First-principles data

- HgZn3S2Se2 (P3m1): r2SCAN+D3(BJ) elastic modulus C<sub>33</sub> 129.0 GPa, elastic modulus C<sub>44</sub> 21.96 GPa, Poisson's ratio (Voigt–Reuss–Hill average) 0.332, polycrystalline longitudinal sound velocity 4.220 km/s, polycrystalline transverse sound velocity 2.119 km/s, elastic-constant Debye temperature T<sub>D</sub> 251.4 K
- trigonal NiRu<sub>2</sub>Si<sub>6</sub> (P-3m1): LAK (remark: doubtful: it includes the strain energy of another functional's geometry) E<sub>f</sub> -0.19 eV atom⁻¹
- CsCl-type RuTi, biaxially strained by +0.8% in the (110) plane: LDA density of electronic states g(E) within roughly 0.2 eV on either side of the Fermi level 0.276 states/eV per atom, Fermi velocity averaged over the Fermi surface 6.570 10⁵ m/s
- tetragonal AlCuMn<sub>6</sub>C<sub>2</sub> (P4/mmm): r²SCAN (remark: doubtful) E<sub>f</sub> -0.15 eV atom⁻¹
- orthorhombic Al<sub>2</sub>LuLaO<sub>6</sub> (Pmma), biaxially strained by -2.4% in the (010) plane: GGA-PBE longest Lu bond length in the first coordination shell 2.320 Å, strain along the (010) plane normal 1.340 %
- FeSi-type OsSi (P213): optB88-vdW volume 14.1 Å^3/atom; vs measured: volume 13.22 Å³/atom (diffraction)
- trigonal Al<sub>2</sub>PSb (P3m1), -3% strain applied along the [11-20] axis: HSE06@PBE calculated minimum vertical band gap 0.732 eV
- MnFeNi6 (P4/mmm): SevenNet-0 (machine-learned potential) volume 11.2 Å^3/atom
- cubic yttrium dialuminide (Fd-3m), at 0.5 GPa: LAK density of electronic states g(E) within roughly 0.2 eV on either side of the Fermi level 0.514 states/eV per atom
- orthorhombic In<sub>4</sub>NiBa (Pmma): GGA-PBE magnetization M 0.00 μB per atom
- tetragonal Ba<sub>3</sub>O<sub>2</sub>Se (I4/mmm): SevenNet-0 (machine-learned potential) lowest optical-branch frequency at the BZ center (negative for an imaginary mode) -106.8 cm⁻¹
- Cs2Au2I3Cl3 (Fmm2), +1.2% uniaxial strain along [001]: GGA-PBE strain energy 0.256 meV/atom, uniaxial normal stress (compression negative) 0.182 GPa
- monoclinic Ge<sub>2</sub>SSe (P2<sub>1</sub>/m), -1.6% strain applied along the [100] axis: PW91 calculated minimum vertical band gap 1.054 eV; vs measured: unstrained Ge2SSe (alloy, Pnma): smallest direct gap 1.38 eV (polarised absorption and photoreflectance)
- orthorhombic Pb<sub>4</sub>C<sub>3</sub>Ge (Pmm2): SCAN (remark: doubtful: it includes the strain energy of another functional's geometry) E<sub>f</sub> 1.11 eV atom⁻¹
- orthorhombic GaIn<sub>2</sub>YN<sub>4</sub> (Pmm2): r²SCAN (remark: doubtful) density of electronic states g(E) within roughly 0.2 eV on either side of the Fermi level 0.025 states/eV per atom
- monoclinic Ti<sub>2</sub>ZrPb<sub>3</sub>O<sub>9</sub> (Pm): SevenNet-l3i5 (machine-learned potential) (remark: without LO-TO splitting) highest-frequency Γ mode without LO–TO splitting 805 cm⁻¹